{"compound": "Ag3Cu4", "space_group": "I4/mmm", "system": "(100) surface, 4.2 Å film", "method": "r2SCAN", "calculated energy gap [eV]": 0.0}
{"compound": "Zr2SeS", "space_group": "Imma", "method": "HSEsol", "calculated energy gap [eV]": 0.0}
{"compound": "diantimony tritelluride (Sb2Te3)", "space_group": "C2/m", "method": "PBEsol+D3", "calculated energy gap [eV]": 0.0, "measured": "Sb2Te3 (R-3m): band gap = 0.3 eV (300 K)"}
{"compound": "CrIr8", "space_group": "I4/mmm", "method": "PBEsol+DMFT", "calculated energy gap [eV]": 0.0}
{"compound": "TaNbO5", "space_group": "P2_1/m", "system": "(010) facet, 5.7 Å thick", "method": "HSE06@PBE", "calculated energy gap [eV]": 4.2}
{"compound": "Co2PtTe6", "space_group": "P-31m", "system": "(11-20) facet, 6.7 Å thick", "method": "EV93", "calculated energy gap [eV]": 0.0}
{"compound": "lanthanum diselenide (LaSe2)", "space_group": "P2_1/c", "system": "(001) facet, 16.8 Å thick", "method": "HSE06", "calculated energy gap [eV]": 1.6, "measured": "LaSe2 (P21/c): band gap = 1.06 eV (film, optical transmission)"}
{"compound": "Rb2NaIrCl6", "space_group": "P-3m1", "method": "HSE06", "calculated energy gap [eV]": 3.7}